Calculated properties

1. ReNbS3Se (P3m1): r2SCAN+D3(BJ) frequency of the lowest Γ-point optical mode (negative values denote imaginary frequencies) 28.91 cm⁻¹
2. VAg2PO6 (C2/m), at 4 GPa: DFT (r2SCAN) V/N 12 A^3/atom [expt.: VAg2PO6 (C2/m) at ambient pressure: volume = 12.33 Å³/atom (diffraction)]
3. Ru5TaSi4 (P4/mmm), at 8 GPa: DFT-PBEsol frequency of the lowest Γ-point optical mode (negative values denote imaginary frequencies) 49.80 cm⁻¹
4. Sn2Ca (P-3m1): DFT (r2SCAN) frequency of the lowest Γ-point optical mode (negative values denote imaginary frequencies) 129.3 cm⁻¹
5. Sn2Cu2Co (P-6m2): PET-OMat-S (machine-learned potential) frequency of the lowest Γ-point optical mode (negative values denote imaginary frequencies) 100.4 cm⁻¹
6. SiSeS (I212121): DFT-PBEsol bulk modulus 25 GPa
7. Ga2HgS2Se2 (C2), at 2 GPa: DFT (r2SCAN) V/N 23 A^3/atom
8. InAgTe2O8 (C2/m), -1.5% biaxial strain in the (001) plane: DFT (r2SCAN) strain energy 1.530 meV atom⁻¹, half-trace of the in-plane stress tensor (compression negative) -1.021 GPa
9. Cd2Ag4Si2Se7S (Pm): hybrid DFT (HSE06) heat of formation -0.5 eV atom⁻¹
10. CuCsC2 (P4_2/mmc): DFT (LDA) computed direct gap E_g,dir 1.649 eV
11. gamma-CuTi-type AgTi, +2.4% uniaxial strain along [110]: HISS frequency of the lowest Γ-point optical mode (negative values denote imaginary frequencies) 87.18 cm⁻¹
12. Bi2CaO6 (P-31m), on the lattice of SrBi2O6: PBEsol+D3(BJ) computed direct gap E_g,dir 0.815 eV